Calculated properties

γ-CuI, at the r2SCAN+rVV10 geometry; B3LYP; calculated direct band gap: 3.01 eV; vs measured: band gap 2.95 eV (sphalerite, 298 K, direct)
AuCu3-type LuPd3; DFT (LDA); lattice parameter a: 3.974 angstrom; vs measured: a = 4.036 Å (diffraction)